{"formula": "BaIn2O4", "sg": "R-3m", "case": "+5.4% shear strain between [1-100] and [11-20]", "xc": "r2SCAN+D3(BJ)", "remark": "doubtful", "hole mass (harmonic mean over directions) [m_e]": 2.574}
{"formula": "monoclinic ordered Hf0.75Zr0.25O2", "sg": "#6", "xc": "HSE06", "calculated band gap [eV]": 4.8}
{"formula": "Cu2RhI6", "sg": "R-3", "xc": "rVV10", "density of states within about 0.2 eV of the Fermi level [states/eV per atom]": 1.099, "shear modulus (Hill average) [GPa]": 4.43, "Young's modulus (Hill average) [GPa]": 12.58, "elastic constant C11 [GPa]": 48.33, "elastic constant C12 [GPa]": 35.64, "elastic constant C13 [GPa]": 16.41}
{"formula": "LuCo2As2", "sg": "I4/mmm", "xc": "HSE06", "net moment [μB per atom]": 0.4}
{"formula": "monoclinic Ba2GeSe2S2", "sg": "#11", "xc": "HSE06", "volume [Å³ per atom]": 30}
{"formula": "monoclinic Ag5Mg", "sg": "#12", "xc": "PBEsol", "density of states within about 0.2 eV of the Fermi level [states/eV per atom]": 0.263}
{"formula": "α-TeO2", "sg": "P41212", "case": "+1% uniaxial strain along [001]", "xc": "HSE06", "volume [Å³ per atom]": 15, "observed": "unstrained TeO2 (P41212): volume 14.70 Å³/atom (diffraction)"}
{"formula": "monoclinic ZrHfSeS5", "sg": "#6", "xc": "r2SCAN+D3(BJ)", "remark": "doubtful", "mean electron mass [electron masses]": 0.69}